Simulation summary

| Formula | Symmetry | Case | Theory | Average volume per atom [Å^3/atom] | observed |
|---|---|---|---|---|---|
| In2AlP2As | P3m1, no. 156 | 6 GPa | PBEsol | 22.7 | - |
| Nb2CN | P-3m1, no. 164 | +2% (0001) biaxial strain | PBE | 11.3 | - |
| CeO2 | P42/mnm, no. 136 | - | CHGNet 0.3.0 (machine-learned potential) | 16.0 | CeO2 (Fm-3m): volume 13.20 Å³/atom (diffraction) |
| NaLa4MnO8 | Cmmm, no. 65 | - | PBE+U | 14.3 | - |
| Co4Ni3Cu | Pmmm, no. 47 | - | EAM (force field) | 11.1 | - |
| ordered Cs0.5Na0.5Cd4As3 | Pmmm, no. 47 | - | MACE-MPA-0 (machine-learned potential) | 27.8 | - |
| SnSi4 | Imma | - | PBE | 23.1 | - |
| ordered Cd0.5Hg0.5S0.5Se0.5 | R3m, no. 160 | - | PBEsol | 26.8 | - |
| Pt2AuAg | P2/m | -1.5% biaxial strain in the (001) plane | PET-OMat-S (machine-learned potential) | 16.2 | - |
| hexagonal close-packed Sn | - | - | PBE | 27.6 | Sn (I41/amd): volume 27.06 Å³/atom (298 K, diffraction) |
| CuIn2 | Amm2 | at 0.5 GPa | PBEsol | 21.3 | - |
| LiMgPt4 | P-6, no. 174 | +3.6% (0001) biaxial strain | PW91 | 16.0 | - |
| ordered Hf0.5Zr0.5O2 | Pc, no. 7 | - | PET-OMAD-S (machine-learned potential) | 11.5 | - |
| defect chalcopyrite ZnGa2Se4 | - | - | LDA | 22.9 | - |
| Ca2LaTaO6 | I4/m, no. 87 | - | MACE-MPA-0 (machine-learned potential) | 14.8 | - |
| ScSr2VO6 | P4/mmm, no. 123 | 4 GPa | PBE | 12.4 | - |
| CoCu | Cmmm, no. 65 | 5 GPa | PBEsol | 10.7 | - |
| Ta2S5 | C2/m | - | r2SCAN | 30.0 | - |
| ordered Ga0.5Al0.5Sb | P-4m2, no. 115 | - | CHGNet 0.3.0 (machine-learned potential) | 29.8 | - |
| Ga4Br7 | R-3m | - | PET-MAD-S 1.6 (machine-learned potential) | 32.2 | - |
| HfCrN2 | P-3m1 | - | PBE | 10.7 | - |
| CaIn2Al2 | Imm2, no. 44 | - | SevenNet-l3i5 (machine-learned potential) | 24.7 | - |
| MoPBr | P-6m2, no. 187 | - | PBE+D3(BJ) | 17.8 | - |
| Hf2Ti7 | Amm2 | - | PBE | 18.5 | - |